Computed values

1. VN$_{4}$ in P$\bar{1}$: MS1 (remark: not the ground state) theoretical bandgap 0.00 eV
2. ordered Hf$_{0.5}$Zr$_{0.5}$Ga in I4$_{1}$md: PBEsol theoretical bandgap 0.00 eV
3. Pt$_{3}$WTi$_{2}$ in P3m1: r²SCAN-L theoretical bandgap 0.00 eV
4. SnPb$_{2}$HgTe$_{4}$ in P2/m: r2SCAN theoretical bandgap 0.00 eV
5. Ca3CdS4 in Pmmm: GW (G₀W₀@r²SCAN) theoretical bandgap 3.63 eV
6. ordered In$_{0.75}$Ga$_{0.25}$P$_{0.5}$Sb$_{0.5}$ in Cm: r2SCAN theoretical bandgap 0.00 eV
7. GaIn$_{2}$Se$_{2}$S in P3m1: GLLB-SC theoretical bandgap 1.43 eV
8. Ca2Y2O4IBr in P4mm: LDA theoretical bandgap 2.72 eV
9. gamma-TiAl in P4/mmm, +4.5% shear strain between [110] and [001]: r2SCAN theoretical bandgap 0.00 eV [experiment: unstrained TiAl (phase not stated): band gap = 0 eV (metallic, no gap)]
10. Co$_{3}$AsO$_{8}$ in R$\bar{3}$m, under an applied pressure of 20 GPa: v2-sregTM theoretical bandgap 0.00 eV
11. La$_{2}$SeH$_{4}$ in R$\bar{3}$m: r²SCANh theoretical bandgap 3.05 eV
12. HfS$_{2}$ in R$\bar{3}$m: HSE06 theoretical bandgap 1.71 eV [experiment: HfS2 (1T layered, P-3m1): band gap = 2.0 eV]
13. RuMn$_{2}$C$_{6}$As$_{6}$ in P$\bar{3}$1m: HSE06 (remark: not the ground state) theoretical bandgap 0.80 eV
14. Ni3Al4 in R-3m: mBEEF theoretical bandgap 0.00 eV
15. MoSbF$_{6}$ in R$\bar{3}$: HSE06 (remark: doubtful: it relaxed to a cell whose proportions differ from the given one's by over 8%) theoretical bandgap 3.60 eV
16. C$_{4}$Br$_{2}$F$_{6}$Te in C2/c, under an applied pressure of 4.5 GPa: r²SCAN+rVV10 theoretical bandgap 2.36 eV